| formula | space group | case | functional | result | measured |
|---|---|---|---|---|---|
| MgAl2S4 (magnesium thioaluminate) | C2/m | - | r2SCAN+rVV10 | crystallographic density Dx 2.75 g cm⁻³; cohesive energy of the solid 4.46 eV atom⁻¹ | - |
| Ca1 Cd2 Pd1 | Cmcm | - | DFT (PBEsol) | square-wire resistivity ρ (w = 8 nm, T = 300 K) 18.7 uOhm cm | - |
| NaAuO2 (sodium aurate) | C2/m | temperature: 300 | r2SCAN meta-GGA | relative weight of four-phonon processes in the scattering of heat-conducting phonons at 300 K (r2SCAN Boltzmann transport) 12 %; thermal-conductivity-weighted median phonon mean free path at 300 K from r2SCAN BTE calculations 42.4 nm | - |
| Mg1 Sc1 | Fd-3m | - | r2SCAN meta-GGA | V/N 23.6 Å³/atom | - |
| Cu1 Te2 Y1 | P3m1 | - | DD-r2SCANH with spin-orbit coupling | computed band gap Eg 0.89 eV | Cu1 Te2 Y1 (low-temperature trigonal, P-3m1): band gap 0.6 eV (ceramic) |
| Li3NbO4 (trilithium niobate) | Pmn2_1 | - | r2SCAN meta-GGA | dh 14.2 pC/N; lowest principal piezoelectric d coefficient (E ∥ polar axis) -14.8 pC/N; maximum shear-mode piezoelectric charge coefficient 45.6 pC/N; maximum thickness-shear electromechanical coupling coefficient k² 32.1 % | - |
| Li2B3N3Br2 | P321 | - | r2SCAN+rVV10 | V/N 15.9 Å³/atom | - |
| Sb2O2(SO4) | P21212 | - | r2SCAN+D4 | magnetic moment per atom 0.00 μB/atom | - |
| Bi1 O8 P2 Y1 | I-4m2 | - | r2SCAN meta-GGA | V/N 12.5 Å³/atom | - |
| CuTl2Se | P4/nmm | - | r2SCAN meta-GGA | crystallographic density Dx 9.14 g cm⁻³; energy relative to the most stable decomposition products 161 meV/atom; cohesive energy of the solid 2.82 eV atom⁻¹; DOS(EF) 0.31 per eV per atom | - |
| S1 Se1 Ta1 | P3m1 | - | r2SCAN+D4 | crystallographic density Dx 7.67 g cm⁻³; energy relative to the most stable decomposition products 29 meV/atom; DOS(EF) 0.53 per eV per atom | - |
| Cs2SO4 | Fddd | - | HSE06 hybrid DFT | computed smallest direct band-gap energy Eg,dir 6.39 eV | - |
| As1 Cs1 Mo1 O6 | Ima2 | - | HSE06 hybrid DFT | computed band gap Eg 3.50 eV | - |
| Br2 Lu1 | P-3m1 | - | r2SCAN+rVV10 | minimum plasma energy over polarizations 1.00 eV; fraction of incident solar radiation absorbed by a flat surface 52 %; −ε1/ε2 at 633 nm 0.00; reflectivity R(λ = 633 nm) 56 %; VLT of a 10 nm film 95 % | - |
| H1 I1 Lu1 | R-3m | - | r2SCAN+rVV10 | V/N 21.6 Å³/atom | - |
| P1 Sc2 Sn1 | R-3m | - | r2SCAN meta-GGA | width of the photon-energy range with indefinite permittivity 0.00 eV; chroma √(a*² + b*²) 1; CIELAB L* 73; a* (redness/greenness) 1; yellowness (b*) 0.00; minimum plasma energy over polarizations 2.28 eV | - |
| CaICl (calcium chloride iodide) | P3m1 | - | r2SCAN, static, by perturbation theory | powder-averaged static SHG coefficient 2.36 pm/V; maximum co-polarised NLO coefficient d in the static limit 3.56 pm/V | - |
| Li1 Na1 Nb2 O6 | Pc | - | r2SCAN meta-GGA | crystallographic density Dx 4.55 g cm⁻³; energy relative to the most stable decomposition products 18 meV/atom; cohesive energy of the solid 6.01 eV atom⁻¹ | - |
| CsSnI2Cl | Pnma | - | G0W0 with spin-orbit coupling | computed band gap Eg 1.25 eV | - |
| B1 Pd4 Sr1 | Pnma | - | r2SCAN meta-GGA | crystallographic density Dx 8.68 g cm⁻³; energy relative to the most stable decomposition products -57 meV/atom; cohesive energy of the solid 4.62 eV atom⁻¹; DOS(EF) 0.27 per eV per atom | - |
| Mg1 Rh2 Ti1 | Fm-3m | - | linear response in r2SCAN | λep (r2SCAN) 0.06 | - |
| HfSb2 | I4/mcm | - | isotropic Eliashberg theory in PBEsol | isotropic Migdal–Eliashberg critical temperature 0.0 K | - |
| Zr2SnO5 | P21/c | gap: G0W0, wavelength: 589, thickness: 500 | an independent-particle absorption spectrum (r2SCAN, shifted to G0W0's gap) | computed absorption onset relative to the band gap 0.21 eV; real part of the complex refractive index at 589 nm 2.35; optical birefringence at 589 nm 0.061 | - |
| orthorhombic perovskite TmRhO3 | - | - | r2SCAN meta-GGA | crystallographic density Dx 9.63 g cm⁻³; energy relative to the most stable decomposition products -47 meV/atom | - |
| half-Heusler LuAuSn | - | - | BEEF-vdW | magnetic moment per atom 0.00 μB/atom | - |
| Na2TlAgF6 | R3 | - | r2SCAN meta-GGA | static k value 6.1 | - |
| Mo2 Ta2 Ti3 Zn1 | P4/mmm | wavelength: 633, thickness: 10 | r2SCAN, for the best-conducting or the mean polarisation | energy of the first plasmon for the polarisation of highest conductivity or averaged over polarisations 15.04 eV | - |
| Bf-titanium monoboride | - | - | r2SCAN meta-GGA | minimum plasma frequency over all directions 3.40 eV; highest Drude plasma frequency along any direction 6.37 eV; rms Fermi velocity 4.42 10⁵ m/s; ρλ product 10.0 10⁻¹⁶ Ω m²; best-axis ρλ product 5.5 10⁻¹⁶ Ω m²; resistivity times electron mean free path along the axis where the product is largest 19.2 10⁻¹⁶ Ω m² | - |
| C1 Hf3 N2 | P-3m1 | - | r2SCAN meta-GGA | crystallographic density Dx 13.36 g cm⁻³; energy relative to the most stable decomposition products 17 meV/atom; cohesive energy of the solid 7.71 eV atom⁻¹; DOS(EF) 0.26 per eV per atom | - |
| Ta2BSe2 | P-3m1 | - | DFT (PBE) | magnetic moment per atom 0.00 μB/atom | - |
| Li2MgCl4 | R-3 | temperature: 300 | Boltzmann equation in PET-MAD, on a structure that the potential relaxed and DFT didn't | Tr(κL)/3 at 300 K (BTE, ML interatomic potential) 0.65 W/(m·K); lattice thermal conductivity (LTC) along the highest-LTC direction, MLFF-based BTE, 300 K 0.84 W/(m·K); lattice thermal conductivity along the least conductive direction at 300 K (BTE, machine-learned potential) 0.55 W/(m·K); MLIP-based Boltzmann-transport lattice thermal conductivity anisotropy (highest/lowest direction) at 300 K 1.53; average lattice thermal conductivity without isotope scattering at 300 K from the Boltzmann transport equation with a machine-learned interatomic potential 0.65 W/(m·K); average phonon linewidth as a percentage of frequency at 300 K from a BTE calculation with a machine learning potential (MLP) 6.8 % | - |
| 2H-MoSeS | P63mc | - | a calculation of masses (PBEsol's bands fitted to HSE06's, with spin-orbit coupling) | assured conduction-band density of states effective mass at the HSE06 level 1.77 m_e | - |